{"formula": "CoRu₃B₆", "sg": "P3m1", "xc": "PBEsol", "average volume per atom [Å3/atom]": 8.9}
{"formula": "BiO₂ (dibismuth tetroxide)", "sg": "P6/mmm", "lab value": "BiO2 (P21/m): volume = 23.80 Å³/atom (298 K, diffraction)", "xc": "r2SCAN", "average volume per atom [Å3/atom]": 33.0}
{"formula": "CaAg₂GeTe₄", "sg": "I4̄2m", "xc": "HSE06", "average volume per atom [Å3/atom]": 34.1}
{"formula": "CaHf₅TiTaCo₇Sb₈", "sg": "R3m", "xc": "r2SCAN", "average volume per atom [Å3/atom]": 19.1}
{"formula": "KAl3GeAs2", "sg": "Ama2", "xc": "HSE06", "average volume per atom [Å3/atom]": 25.3}
{"formula": "GeSeS", "sg": "P2₁/c", "xc": "vdW-DF-cx", "average volume per atom [Å3/atom]": 25.4}
{"formula": "CdNiO₃", "sg": "R3̄", "xc": "r2SCAN+U", "average volume per atom [Å3/atom]": 10.9}
{"formula": "Ca₄Dy₂NiAl₂O₁₁", "sg": "C2/m", "case": "non-spin-polarized", "xc": "r2SCAN", "average volume per atom [Å3/atom]": 11.6}
{"formula": "ZnInAl₃As₄Se", "sg": "P1", "xc": "HSE06", "average volume per atom [Å3/atom]": 24.0}
{"formula": "Cu₂CdPtO₄", "sg": "C2/m", "xc": "r2SCAN+rVV10", "average volume per atom [Å3/atom]": 13.2}
{"formula": "Na₄CaCd₁₂In₁₂", "sg": "I4̄3m", "xc": "r2SCAN", "average volume per atom [Å3/atom]": 24.1}
{"formula": "GeB3", "sg": "Imma", "xc": "HSE06", "average volume per atom [Å3/atom]": 10.6}
{"formula": "Mg7Sn2Sb2", "sg": "Fd-3m", "xc": "r2SCAN+rVV10", "average volume per atom [Å3/atom]": 27.1}
{"formula": "TiPd₃Pt₄", "sg": "I4/mmm", "xc": "r2SCAN", "average volume per atom [Å3/atom]": 15.0}
{"formula": "LiRh₃Ge₆", "sg": "P3̄m1", "xc": "r2SCAN", "average volume per atom [Å3/atom]": 15.9}
{"formula": "Li2Si13C13", "sg": "P3m1", "xc": "PBEsol", "average volume per atom [Å3/atom]": 10.6}
{"formula": "SiB₂O₅", "sg": "C2", "xc": "HSE06", "average volume per atom [Å3/atom]": 9.7}
{"formula": "Sr₃SnS₄", "sg": "R3m", "xc": "r2SCAN+rVV10", "average volume per atom [Å3/atom]": 27.0}
{"formula": "InSe (indium(II) selenide)", "sg": "P6̄m2", "xc": "HSE06+D3", "average volume per atom [Å3/atom]": 30.7}
{"formula": "Ga₃Mo₄TeSe₁₀", "sg": "P321", "case": "non-spin-polarized", "xc": "r2SCAN+rVV10", "average volume per atom [Å3/atom]": 23.1}
{"formula": "TeSeO₄", "sg": "Pbam", "lab value": "TeSeO4 (P1): volume = 15.14 Å³/atom (diffraction)", "xc": "HSE06+D3", "average volume per atom [Å3/atom]": 14.7}
{"formula": "ZnBeS₂", "sg": "Cm", "xc": "HSE06", "average volume per atom [Å3/atom]": 17.0}
{"formula": "Ta2N", "sg": "P42/mnm", "xc": "r2SCAN", "average volume per atom [Å3/atom]": 13.5}
{"formula": "KCaHF₂", "sg": "Pnma", "xc": "r2SCAN", "average volume per atom [Å3/atom]": 16.9}